Benchmark for DyPS4 (I41/acd)

Volume. Calculations give 22.82 Å³/atom with r2SCAN. In the lab it is 22.92 Å³/atom (diffraction).